When trigonal intermetallic MnFe2Co(11-20) (space group P3m1) (3.7 Å film) is calculated with MEAM (force field) (remark: doubtful: the cells may differ in a second way, such as a distortion that only some of them made, so their differences needn't come from the stated change), the surface energy γ is 2.1 J m-2. We ran PBEsol on tetragonal potassium copper sulfide KCu4S3 (space group P4/mmm) and found that its electronic DOS in a window of about ±0.4 eV centered on the Fermi energy is 0.500 states/eV per atom. When trigonal barium strontium zinc arsenide BaSrZnAs2 (space group P3m1) is calculated with PET-OMat-S (machine-learned potential), the ΔE_f is -0.8 eV atom⁻¹. When monoclinic niobium tungsten silicide NbWSi4(010) (space group P2_1/m) (9.1 Å film) is calculated with PBEsol, the calculated band-gap energy is 0.0 eV. We ran SCAN on cubic magnesium oxide MgO (space group F-43m) and found that its maximum zone-centre vibrational frequency of the computational cell is 540.5 cm^-1. We ran PBE on a neutral Ga-site vacancy (V_Ga) (site 2 of 2) in defect chalcopyrite CdGa2Te4 (35-atom cell, from the pure elements) and found that its defect formation energy is 2.3 eV. We ran PET-MAD-S 1.6 (machine-learned potential) on wurtzite InN(10-10) (6.2 Å film) and found that its surface energy γ is 1.3 J m-2. When As on the Si site (As_Si) (site 4 of 6) in triclinic Ge1 Si11 (space group P1) (1 in 33) is calculated with AM05 (remark: doubtful: it includes the strain energy of another functional's geometry), the ΔE_sub is 0.4 eV. We ran r2SCAN on CuPt-ordered In0.5Ga0.5P(11-20) (10.0 Å film) and found that its surface energy γ is 0.7 J m-2. When Cd substituting for Al in GaAlAsSb (space group P3m1) (1 in 9) is calculated with LDA, the calculated energy separation between the highest filled and lowest empty states is 0.000 eV. We ran PBE on a (001)-oriented slab of titanium carbide TiC (about 11 Å thick, with Zr for the outermost Ti) and found that its electronic DOS in a window of about ±0.2 eV centered on the Fermi energy is 0.220 states/eV per atom. When a free-standing 2D crystal of rhombohedral Bi1 Sb1 Se3 (space group R3m) (1 layer) is calculated with PET-OMat-S+D3(BJ) (machine-learned potential), the ΔE_f is -0.3 eV atom⁻¹. When Cd2MgSeTe2 (space group P3m1) is calculated with PBE, the V/N is 33 Å³ per atom. We ran PBE on a (0001)-oriented slab of Zr (about 8 Å thick, with Fe for the outermost Zr) and found that its electronic DOS in a window of about ±0.2 eV centered on the Fermi energy is 1.508 states/eV per atom, its near-E_F spin polarization is -76.35 % and its highest spin magnetic moment among all atomic sites is 2.527 μB. When a neutral Al interstitial in Ga5AlN6 (space group P31m) (36-atom cell, from the pure elements) is calculated with MACE-MPA-0 (machine-learned potential), the defect formation energy is 4.8 eV. We ran SCAN on the (10-10) surface of Al6SbAs5 (space group P31m) (6.1 Å film) and found that its electron affinity (EA) is 4.5 eV. We ran rev-vdW-DF2 on a free-standing 2D crystal of monoclinic ordered Hf0.5Zr0.5SnS4 (space group Pm) (1 layer) and found that its electron affinity (EA) is 5.5 eV. When Cl substituting for Te in WMoS3Te (space group P3m1) (1 in 4) is calculated with PET-MAD-S 1.6+D3(BJ) (machine-learned potential), the ΔE_sub is -0.8 eV. We ran HSE06 on hexagonal As1 Br2 K1 Sn2(11-20) (space group P-6m2) (4.2 Å film) and found that its electron affinity (EA) is 3.0 eV. We ran PBEsol on hexagonal platinum silicide Pt2Si(10-10) (space group P-62m) (5.6 Å film) and found that its workfunction is 5.2 eV. In experiments on Pt2Si (I4/mmm), the work function is 5.17 eV (photoemission in ultrahigh vacuum). We ran LDA on monoclinic Ge1 Mg1 O3(001) (space group C2/m) (18.7 Å film) and found that its electron affinity (EA) is 4.2 eV. When orthorhombic intermetallic TiMo (space group Cmmm) is calculated with EAM (force field) (remark: doubtful: it relaxed to a cell whose proportions differ from the given one's by over 8%), the V/N is 17 Å³ per atom. We ran WC on O1-NiO2 and found that its calculated widest DOS gap near the Fermi level E_F is 0.722 eV and its calculated energy separation between the highest filled and lowest empty states is 0.722 eV. When rhombohedral Nb1 S1 Se1 (space group R3m) is calculated with PBEsol (remark: doubtful), the electronic DOS in a window of about ±0.4 eV centered on the Fermi energy is 0.697 states/eV per atom. When orthorhombic intermetallic Fe3Co(010) (space group Immm) (7.9 Å film) is calculated with PBEsol, the workfunction is 4.9 eV. When trigonal ordered Cd0.5Zn0.5S0.5Se0.5 (space group P3m1) is calculated with HSE06@PBE, the calculated smallest valence-to-conduction band gap at the same k-point is 1.438 eV. In the lab, Cd0.5Zn0.5S0.5Se0.5 (wurtzite, P63mc) shows a band gap of 2.43 eV (film, 300 K, optical transmission). We ran HSE06@PBE on a (110)-oriented slab of lead selenide PbSe (about 13 Å thick, with Ge for the outermost Pb) and found that its calculated smallest valence-to-conduction band gap at the same k-point is 1.033 eV. When monoclinic Br3 I3 K2 Li3 Tl1 (space group Cm) is calculated with PBEsol, the low-frequency dielectric constant is 14. We ran LDA on a (010)-oriented slab of intermetallic TiAl2 (about 12 Å thick) and found that its workfunction is 4.5 eV. We ran PBE on Ti on the Mo site (Ti_Mo) (site 1 of 2) in hexagonal molybdenum nitride MoN (space group P6_3/mmc) (1 in 16) and found that its lattice constant a is 2.857 Å, its lattice constant c is 11.39 Å, its mean dopant-site bond length (CN = 6) is 2.137 Å and its per-atom volume change ΔV/V_0 is -0.410 %. When a free-standing 2D crystal of niobium molybdenum sulfide NbMoS4 is calculated with GFN1-xTB (tight binding), the calculated band-gap energy is 0.0 eV. We ran PBE on P on the O site (P_O) (site 3 of 4) in orthorhombic LaTaO4 (1 in 16) and found that its lattice constant a is 3.949 Å, its b lattice parameter is 14.77 Å, its lattice constant c is 5.867 Å, its average distance from the dopant site to its nearest neighbor is 2.516 Å and its per-atom volume change ΔV/V_0 is 1.315 %.